Computed values

According to DFT-r2SCAN, an interstitial oxygen atom in C40 niobium digermanide has a binding energy of a single interstitial O atom of 0.18 eV and a volume change on inserting one O atom of 11.9 Å³.
At the DFT-r2SCAN level, Ta<sub>2</sub>La<sub>3</sub>LiO<sub>8</sub>F<sub>4</sub> in I4<sub>1</sub>/a shows a bulk modulus B of 103 GPa.
According to DFT-r2SCAN, Cs<sub>11</sub>NaMg<sub>2</sub>Ge<sub>16</sub> (cesium sodium magnesium germanide) in P2<sub>1</sub> has an E<sub>f</sub> of -0.3 eV atom⁻¹.
According to DFT-r2SCAN, Gd<sub>4</sub>Mn<sub>3</sub>O<sub>12</sub> (gadolinium manganese oxide) in P-1 has a density of 7.54 g/cm³ and an atomisation energy per atom of 6.08 eV atom⁻¹.
At the DFT-HSE06 level, Cu<sub>4</sub>TiS<sub>4</sub> (copper titanium sulfide) in R3m shows a calculated minimum vertical gap between the valence and conduction bands of 2.00 eV, a density of 4.26 g/cm³ and an energy above the convex hull of competing phases of -59 meV/atom.
At the a hybrid's calculation of manganese's light (HSE06 ΔSCF on r²SCAN+U's structure, scaled to measurement) level, Mg<sub>3</sub>ZnO<sub>4</sub> (magnesium zinc oxide) in I4/mmm shows a photon energy of Mn(II) emission of 1.64 eV.
According to r²SCAN+rVV10, the (011) surface of NbTe<sub>2</sub>Se<sub>2</sub> in C2/c has a surface energy of 0.2 J/m2.
At the DFT-r2SCAN level, SrMn<sub>2</sub>N<sub>4</sub> (strontium manganese nitride) in I422 shows an E<sub>f</sub> of -0.4 eV atom⁻¹.
According to DFT-r2SCAN, WO<sub>3</sub> (tungstic oxide) in P2<sub>1</sub>2<sub>1</sub>2<sub>1</sub> has a magnetic moment of 0.0 μB per atom.
According to DFT-r2SCAN, RbCuHfS<sub>3</sub> (rubidium copper hafnium sulfide) in Cmcm has an E<sub>f</sub> of -1.5 eV atom⁻¹.
At the RPBE level, the (100) surface of La<sub>4</sub>InTe<sub>3</sub> (lanthanum indium telluride) in Pm-3m shows a ΔE_N (RPBE) of -0.44 eV.
At the DFT-r2SCAN level, the (001) surface of Zr3NbMoMnGe3 in Immm shows a workfunction of 3.3 eV.
At the r²SCAN+rVV10 level, CoSbSe in Pbca shows a density of 7.95 g/cm³, an energy above the convex hull of competing phases of 5 meV/atom and an atomisation energy per atom of 3.82 eV atom⁻¹. When CoSbSe (marcasite type, Pnnm) is measured, the density is 7.68 g/cm³ (298 K, X-ray density).
At the DFT-r2SCAN level, the (112) surface of LiZnAlAs<sub>2</sub> (lithium zinc aluminum arsenide) in P-4m2 shows an ionization potential of 4.7 eV.
According to r²SCANh, Y<sub>7</sub>Al<sub>16</sub>NbN<sub>24</sub> (yttrium aluminum niobium nitride) in Pm has a calculated E<sub>g</sub>^SOC of 1.33 eV, a density of 4.19 g/cm³ and an energy above the convex hull of competing phases of 140 meV/atom.
According to DFT-r2SCAN, FeTaO<sub>4</sub> (iron orthotantalate) in P-42<sub>1</sub>m has a max. atomic moment of 3.88 μ_B, a spontaneous magnetization of 0.00 T and a ferromagnetic stabilization energy relative to the lowest competing magnetic order of -147 meV per magnetic atom. Experimentally, FeTaO4 (P42/mnm) has an ordered moment of 2.96 μB (for Fe, 77 K).
According to DFT-r2SCAN, HfSiSe (hafnium silicon selenide) in P4/nmm has an E<sub>f</sub> of -1.1 eV atom⁻¹.
At the r²SCAN+rVV10 level, MoSi<sub>7</sub>Se<sub>8</sub>S<sub>7</sub>F in P1 (remark: the magnetic order is undecided) shows a magnetic moment of 0.1 μB per atom.
At the DFT-r2SCAN level, Sm<sub>4</sub>Be<sub>2</sub>Al<sub>2</sub>O<sub>11</sub> (samarium beryllium aluminum oxide) in C2 (remark: 4f moments left out) shows a magnetic moment of 0.0 μB per atom.
At the DFT-r2SCAN level, Zr(TeO3)2 in P21/c (remark: without LO-TO splitting) shows a highest Γ-point phonon frequency of 859 1/cm.
At the DFT-r2SCAN level, Sr12Ga8Al6O32Te in I-4 shows a rigidity modulus of 46 GPa and an elastic modulus (E) of 118 GPa.
At the RPA, on RPBE's structures level, the (001) surface of Pt-Ag compound PtAg<sub>2</sub> in Cmcm (sites: 1) shows an adsorption energy ΔE<sub>ads</sub> of O at the random-phase approximation (RPA) level of 0.99 eV, a RPA adsorption energy of OH of 0.36 eV and a ΔE_O* − ΔE_OH* at the RPA level of 0.63 eV.
According to DFT-r2SCAN, Ba4LaIn2HfO10 in P4/mmm (no spin) has a volume of 17 Å³ per atom.
According to r²SCAN+rVV10, MnSn5O12 in Pmmm has a volume of 12 Å³ per atom.